Computed values

Formula  Symmetry  Case  Functional  Remark  Result  experimental value
CuAlI4  C2/m  -  PBE+D3(BJ)  -  lowest optical phonon at the zone centre (negative if imaginary) 30.46 cm⁻¹  -
MnFeCo2  P4/mmm  -  PBEsol  -  net magnetic moment 2.21 μB/atom  -
alpha-MgH2  -  -  r²SCAN+D3(BJ)  doubtful: it includes the strain energy of another functional's geometry  formation energy -0.28 eV/atom  formation enthalpy = -75.3 kJ/mol (rutile)
K2PtS2  C2/m, No. 12  -  LDA  -  lattice constant a 7.742 Å; lattice constant b 9.168 Å; lattice constant c 3.583 Å  -
alpha-quartz GeO2  P3_221, No. 154  -  PBE  -  volume 14.4 Å³/atom  volume = 13.53 Å³/atom (diffraction)
InGaAl4N6  Cm  neutral Al vacancy (site 1 of 4), 24-atom cell  r²SCAN+D3(BJ)  -  net spin moment of the cell 3 μB; largest spin moment on one atom 0.535 μB  -
GaSb  -  (110) face, 6.6 Å film  PW91  -  computed smallest direct gap 0.561 eV  bulk GaSb (F-43m): band gap = 0.67 eV (298 K)
ZrTaSi2  R-3m, No. 166  Mo replacing Zr, 1 in 7  r²SCAN  -  lattice constant a 3.700 Å; lattice constant c 18.01 Å; mean distance from the doped site to its 6 nearest neighbours 2.494 Å; change in volume per atom -2.204 %  -